Calculated properties

We ran revPBE on molybdenum hemicarbide (No. 60) and found that its lattice constant a is 4.757 Å, its lattice constant b is 6.080 Å and its lattice constant c is 5.239 Å. Experiment gives it a = 4.733, b = 6.029, c = 5.205 Å (orthorhombic beta phase, 300 K, Pbcn setting, powder XRD, on the paper's own axes).
We ran vdW-DF-cx on Heusler alloy Ru2TiGe and found that its lattice constant a is 6.021 Å. Experimentally, it has a = 6.034 Å (polycrystal, 300 K, powder X-ray diffraction).
When chromic fluoride (No. 167) is calculated with OFR2, the lattice constant a is 4.893 Å and the lattice constant c is 13.208 Å. Experimentally, it has a = 4.98, c = 13.22 Å (trigonal).
When Zr5Ge3 (No. 193) is calculated with rev-vdW-DF2, the lattice constant a is 8.060 Å and the lattice constant c is 5.589 Å. In the lab, it shows a = 7.99 Å.